Simulation summary

MoSeTe, two-dimensional structure, +2% biaxial strain in its plane | PBE | lowest optical phonon frequency at Γ (imaginary shown as negative) 131.8 cm⁻¹
monoclinic HfZrTiSiO8 (space group P2), -1% biaxial strain in the (100) plane | LDA | energy relative to the unstrained structure 1.599 meV/atom | mean biaxial stress (tension positive) -2.226 GPa
beta-Si3N4 (space group P63/m), +2% uniaxial strain along [0001] | r²SCAN | cell volume per atom 10.5 A^3/atom [expt.: unstrained Si3N4 (P63/m): volume 10.39 Å³/atom (150 K, diffraction)]
trigonal MgZn5S3Se3 (space group P3m1) | PBE | CBM effective mass 0.14 mₑ